Calculated properties

Calculations on hexagonal Zr6ZnBi2 (space group #189) with r2SCAN meta-GGA yield a unit-cell parameter a of 7.787 angstrom, a unit-cell edge length c of 3.900 angstrom, a density of 8.357 g/cc and an average nearest-neighbour interatomic distance of 2.899 angstrom. With GGA-PBEsol, we obtain for CaMnF6 (space group C2/m) a magnetic moment of 0.38 μB/atom. Calculations on ScAuAl (space group P-62c) (+0.8% biaxial strain in the (10-10) plane) with r2SCAN meta-GGA yield a N(E) within ~0.4 eV of E_F of 0.437 states/eV per atom and a half-trace of the in-plane stress tensor (compression negative) of 1.474 GPa. Calculations on tetragonal KAg2PS4 (space group #121) with GGA-PBEsol yield a volume per atom of 21.9 Å^3/atom. Experiment gives it a volume of 22.56 Å³/atom (diffraction). With GGA-PBEsol, we obtain for tetragonal InGaBi2 (space group #122) (biaxial ε_∥ = +3.6%, (001) plane) a calculated electronic band gap of 0.00 eV. Calculations on triclinic C20H16Br2 (space group #2) (biaxial ε_∥ = +0.8%, (001) plane) with rVV10 yield a volume per atom of 10.4 Å^3/atom. When unstrained C20H16Br2 (P-1) is measured, the volume is 10.60 Å³/atom (133 K, diffraction). With PET-OMat-S (machine-learned potential), we obtain for monoclinic Hf2PtSi2 (space group #12) a volume per atom of 16.8 Å^3/atom. Calculations on trigonal TiZrTaSe6 (space group #156) with r2SCAN meta-GGA yield a N(E) within ~0.2 eV of E_F of 0.364 states/eV per atom.